Computed values

## monoclinic Si6GeCSn4 [No. 5], (001) in-plane biaxial strain of +2.4%
OFR2 results
electronic density of states near the Fermi level (within about 0.4 eV): 0.140 states/eV per atom

## cubic BaWF6 [No. 225]
rSCAN results
mean atomic volume: 23.6 Å³ per atom

## orthorhombic Sr2NiO3 [No. 71]
PET-OMat-S (machine-learned potential) results
lowest optical phonon frequency at Γ (imaginary shown as negative): 114.3 1/cm

## rhombohedral In5NP2As2 [No. 160], at 2 gigapascals
GGA-PBEsol results
mean atomic volume: 23.7 Å³ per atom

## monoclinic YSc2AlInN5 [No. 8]
GGA-PBEsol results
electron effective mass m*: 0.41 m_0

## trigonal MgTlO6I [No. 149], at 12 gigapascals
HSE results
mean atomic volume: 11.2 Å³ per atom

## orthorhombic Y3SbS2 [No. 71]
BEEF-vdW results
electronic density of states near the Fermi level (within about 0.2 eV): 0.423 states/eV per atom

## hexagonal Zr2Te [No. 194]
PET-OMat-S (machine-learned potential) results
mean atomic volume: 24.5 Å³ per atom

## rhombohedral Mg2Sc2Cu3 [No. 166]
OFR2 results
remark: doubtful: it includes the strain energy of another functional's geometry
ΔH_f: -0.13 eV per atom

## AuSb2 [Pnnm]
r²SCAN results
mean atomic volume: 26.5 Å³ per atom
measured: AuSb2 (Fm-3m): volume 24.57 Å³/atom (diffraction)

## hexagonal HfZn3 [No. 194]
BLYP results
electronic density of states near the Fermi level (within about 0.2 eV): 0.407 states/eV per atom

## tetragonal YNi2Si2 [No. 139]
GGA-PBEsol results
electronic density of states near the Fermi level (within about 0.2 eV): 0.619 states/eV per atom